Q: What does PBE+D3 give for SnCuO2 (P4mm, No. 99)?
A: The near-Fermi-level density of states (DOS, window half-width ≈ 0.2 eV) is 0.419 states/eV per atom and the mean magnitude of the group velocity on the Fermi surface is 3.388 10⁵ m/s.

Q: What does DFT (PBE) give for a 2D sheet of TlI (ε_biax = +2% in plane)?
A: The calculated minimum direct band gap is 2.839 eV.

Task: estimate the PBE+D3(BJ) result for HfGe2TiO8 (Pmm2) (+3% uniaxial strain along [010]).
Answer: atomic volume 11 Å³ per atom

Q: What does PET-MAD-S 1.6 (machine-learned potential) give for cubic GeTe (Fm-3m, No. 225)?
A: The longitudinal sound velocity v_l (polycrystalline) is 3.991 km s⁻¹, the isotropic aggregate V_S is 2.449 km s⁻¹ and the elastic-constant Debye temperature T_D is 269.5 K.
In experiments on GeTe (R3m), the transverse speed of sound is 1.8 km/s (polycrystal, resonant ultrasound spectroscopy). In experiments on GeTe (rhombohedral, R3m), the longitudinal speed of sound is 3.384 km/s (ceramic, 300 K, ultrasonic flaw detector) and the Debye temperature is 215.3 K (ceramic, 300 K, from elastic constants, derived from ultrasonic sound velocities).

Q: What does DFT (PBEsol) give for ZrHfO4 (P4/mmm)?
A: The heat of formation is -3.6 eV/atom.

Q: What does rev-vdW-DF2 give for AgGaO2 (R3m)?
A: The volumetric mass density is 6.410 g/cm³, the average nearest-neighbor distance is 1.949 angstrom, the unit cell dimension a is 3.170 angstrom, the lattice parameter c is 18.71 angstrom and the avg. NN distance at the Ag site (3 neighbors) is 2.296 angstrom.

Task: estimate the DFT (PBE) result for CsPbF3 (I4/mcm, No. 140).
Answer: atomic volume 23 Å³ per atom
As measured, CsPbF3 (Pm-3m) has a volume of 21.77 Å³/atom (diffraction).

Task: estimate the MACE-MPA-0 (machine-learned potential) result for Pb2NbSnO6 (Pmm2, No. 25) (remark: without LO-TO splitting).
Answer: highest phonon wavenumber at q = 0 (without LO–TO splitting) 797 cm⁻¹

Q: What does DFT (PBE) give for Pt2AlO4 (Fd-3m)?
A: The heat of formation is -0.7 eV/atom.

Q: What does HSE06@PBE give for KZnP (P63/mmc)?
A: The calculated minimum direct band gap is 1.673 eV.

Task: estimate the DFT (PBE) result for Cs6OCl4 (R-3c, No. 167) (+2% biaxial strain parallel to (0001), zero out-of-plane strain).
Answer: calculated bandgap 1.9 eV

Q: What does r²SCAN+rVV10 give for MgCdCu2O4 (P4mm, No. 99)?
A: The volumetric mass density is 5.370 g/cm³, the average nearest-neighbor distance is 1.987 angstrom, the unit cell dimension a is 3.893 angstrom, the lattice parameter c is 6.688 angstrom and the avg. NN distance at the Cu site (4 neighbors) is 1.960 angstrom.

Task: estimate the HSEsol result for Ga2AsSb (P3m1, No. 156).
Answer: calculated bandgap 0.0 eV
When GaAs0.5Sb0.5 (alloy, F-43m) is measured, the band gap is 0.81 eV.

Q: What does MACE-MPA-0 (machine-learned potential) give for VWO5 (I4mm, No. 107)?
A: The atomic volume is 17 Å³ per atom.

Q: What does rSCAN give for Ba2ScTaO6 (Pmm2, No. 25) (+3% uniaxial strain parallel to [100]) (remark: doubtful)?
A: The directionally averaged hole effective mass (harmonic mean) is 1.655 m₀.

Q: What does DFT (PBE) give for YIn2N3 (P-3m1)?
A: The volumetric mass density is 7.332 g/cm³, the average nearest-neighbor distance is 2.387 angstrom, the unit cell dimension a is 3.408 angstrom, the lattice parameter c is 8.117 angstrom and the avg. NN distance at the In site (6 neighbors) is 2.386 angstrom.

Task: estimate the DFT (r2SCAN) result for ZnInGaTe4 (C2) (+3% biaxial strain in the (001) plane, other dimensions held).
Answer: average nearest-neighbor distance 2.698 angstrom, distance from indium to the closest atom in its first coordination shell 2.839 angstrom and maximum distance from In to its first-shell neighbors 2.847 angstrom

Task: estimate the PBE+U result for Gd2Re3Al2B4 (C2/c).
Answer: magnetic moment per atom 0.0 μ_B/atom

Task: estimate the optB88-vdW result for GeSiO4 (Cmmm, No. 65) (+2% uniaxial strain parallel to [010]).
Answer: E_strain 4.653 meV/atom and axial stress under uniaxial loading (tensile positive) 8.133 GPa

Q: What does vdW-DF2 give for δ′-NbN?
A: The elastic-constant Debye temperature T_D is 675.8 K.
As measured, NbN (hexagonal epsilon-NbN, P63/mmc) has a Debye temperature of 738 K (ceramic, 300 K, from elastic constants, ultrasonic interferometry).

Q: What does RPBE give for a 2D sheet of TiSe2 (remark: doubtful)?
A: The work function φ is 5.2 eV.

Task: estimate the DFT (r2SCAN) result for TiGeO4 (P-42_1m, No. 113) (-2.25% isotropic strain within the (001) plane).
Answer: E_strain 13.49 meV/atom and half-trace of the in-plane stress tensor (compression negative) -9.597 GPa

Q: What does DFT (PBE) give for Mg4IBr7 (Cm, No. 8) (remark: doubtful: it includes the strain energy of another functional's geometry)?
A: The heat of formation is -1.5 eV/atom.

Q: What does PW91 give for TaMo5N6 (P-6m2, No. 187)?
A: The calculated bandgap is 0.0 eV.